Simulation summary

1. Y6In2O (P-3m1): r2SCAN volume per atom 25.3 Å³/atom
2. fergusonite LaNbO4 (C2/c): r2SCAN volume per atom 14.0 Å³/atom [experiment: volume = 13.85 Å³/atom (diffraction)]